Computed values

With SevenNet-l3i5+D3(BJ) (machine-learned potential), we obtain for MgCdZn4O6 (space group Cm, monoclinic) a formation enthalpy of -1.57 eV atom⁻¹.
Calculations on α-W2C (space group P-3m1, trigonal) with DFT-r2SCAN yield an electronic density of states near the Fermi level (within about 0.2 eV) of 0.452 states/eV per atom and a Fermi velocity averaged over the Fermi surface of 7.110 10⁵ m/s.
Calculations on CuAu-ordered Al0.5Ga0.5As (space group P-4m2, tetragonal) with PBEsol+D3 yield a frequency of the lowest Γ-point optical mode (negative values denote imaginary frequencies) of 78.00 cm^-1.
With SevenNet-l3i5 (machine-learned potential), we obtain for ScBi2TiO6 (space group R3, rhombohedral) a frequency of the lowest Γ-point optical mode (negative values denote imaginary frequencies) of 56.77 cm^-1.
With DFT-PBE, we obtain for BaCaAu2Si2 (space group Pmm2) (-4.5% uniaxial strain along [001], other dimensions held) an electronic density of states near the Fermi level (within about 0.2 eV) of 0.534 states/eV per atom.
Calculations on ordered GaP0.5As0.5 (space group P-4m2, tetragonal) with GFN1-xTB (tight binding) (remark: without LO-TO splitting) yield an ω_max(Γ) of 322 cm^-1.
Calculations on Au2Bi (space group P63/mmc, hexagonal) (0.5 GPa) with PBE+D3 yield a volume of 21.7 Å³/atom. Experiment gives Au2Bi (Fd-3m) at ambient pressure a volume of 20.87 Å³/atom (diffraction).
With rev-vdW-DF2, we obtain for MoReS4 (space group P-6m2, hexagonal) (6 GPa) a volume of 16.1 Å³/atom.